{"formula": "CoI2", "case": "freestanding sheet", "xc": "PBEsol", "remark": "doubtful", "work function φ [eV]": 4.45}
{"formula": "C7H10O5", "sg": "P1, no. 1", "case": "external pressure of 1 GPa", "observed": "C7H10O5 (P1) at ambient pressure: volume 8.71 Å³/atom (100 K, diffraction)", "xc": "r²SCAN+D3(BJ)", "volume [Å³/atom]": 7.8}
{"formula": "ZnGa2S2TeSe", "sg": "P1, no. 1", "xc": "rMS-RPBEl", "direction-averaged hole mass mh (harmonic mean) [m_e]": 0.390, "median energy of optical transitions [eV]": 5.311}
{"formula": "Zr2HfS2Se4", "sg": "P3m1, no. 156", "case": "+1.5% equibiaxial strain in (0001), other strain components zero", "xc": "PBEsol0", "onset of the high-absorption region (α ≥ 10/μm) [eV]": 2.707, "R at 589 nm [%]": 27.51, "n at 589 nm": 3.206, "extinction coefficient at 589 nm": 0.000, "n at 193 nm": 2.601, "extinction coefficient at 193 nm": 1.767}